formula, symmetry, functional, remark, highest zone-center phonon frequency [cm-1], experiment
cubic La2O3, Ia-3, r²SCAN, without LO-TO splitting, 512, "La2O3 (P-3m1): highest zone-centre phonon = 408 cm⁻¹ (single crystal, Raman spectroscopy)"
BaTiGeO5, "C2/c, no. 15", r²SCAN, has imaginary modes; without LO-TO splitting, 841, -